Within r2SCAN meta-GGA, SrZrO$_2$(11-20) surface in R3m (slab thickness = 5.5 Å) is found to have a mean nearest-neighbor separation of 2.079 angstrom, a vertical distance between the film's topmost and bottommost nuclei of 4.021 angstrom and a closest atom–atom distance of 1.906 angstrom.
Within PBE+D3(BJ), Ta2WS6 in Cm is found to have a formation energy of -1.09 eV/atom.
Within r2SCAN meta-GGA, a substitutional As impurity at the Si site (site 1 of 2) in tr6-CaSi$_2$ (substitution level 1/16) (remark: doubtful: it includes the strain energy of another functional's geometry) is found to have a substitutional energy of 0.17 eV.
Within optB88-vdW, a substitutional vanadium impurity at the Nb site in ordered Ta$_{0.75}$Nb$_{0.25}$C in Pm-3m (substitution level 1/4) is found to have a density of states N(E) averaged over approximately E$_F$ ± 0.4 eV of 0.365 states/eV per atom.
Cd$_3$Zn$_3$S$_4$Se$_2$ in P3m1 was studied in SevenNet-0 (machine-learned potential), where its V/N equals 24.3 Å³ per atom.
Within GGA-PBE, a neutral Al vacancy in NiAl in R-3m (under +1.6% of biaxial strain in the (0001) plane ({111} on the underlying cubic axes), 32-atom cell, Al-rich) is found to have an E$_f$ of 2.03 eV.
Within GGA-PBEsol, Ga$_4$Al$_2$AsP$_5$ in P1 is found to have a calculated band gap E$_g$ of 1.43 eV.
CsRbF2 in P4/mmm was studied in GGA-PBEsol, where its calculated band gap E$_g$ equals 5.17 eV.
Within GGA-PBEsol, a substitutional Sn impurity at the Ge site (next to 1 Ge, 4 Si and 5 W) in WGeSi in Amm2 (x_Sn = 25%) is found to have a unit-cell edge length a of 3.283 angstrom, a unit-cell edge length b of 6.607 angstrom, a unit-cell parameter c of 16.24 angstrom, a mean distance between the dopant and its 10 nearest neighbours of 2.765 angstrom and a lattice volume change on a per-atom basis of 3.857 %.
Within r2SCAN meta-GGA, a substitutional N impurity at the O site (next to 2 Ir and 1 Ti) in TiIrO$_4$ in Cmmm (x_N = 6.25%) is found to have a unit-cell edge length a of 6.434 angstrom, a unit-cell edge length b of 6.493 angstrom, a unit-cell parameter c of 3.058 angstrom, a mean distance between the dopant and its 3 nearest neighbours of 1.959 angstrom and a lattice volume change on a per-atom basis of 0.446 %.
TlScS$_2$ in P6$_3$/mmc (ε$_{biaxial}$ = +1%, strain plane (0001)) was studied in HSE03, where its calculated widest gap in the density of states around E$_F$ equals 1.236 eV and its calculated E$_{LUMO}$ − E$_{HOMO}$ equals 1.236 eV. Measurements on unstrained TlScS2 (P63/mmc) find a band gap of 1.51 eV (optical).
The (001) surface of tetragonal WSi2 in I4/mmm (15.6 Å film) was studied in GGA-PBE (remark: doubtful: it includes the strain energy of another functional's geometry), where its specific surface energy equals 2.52 J m⁻².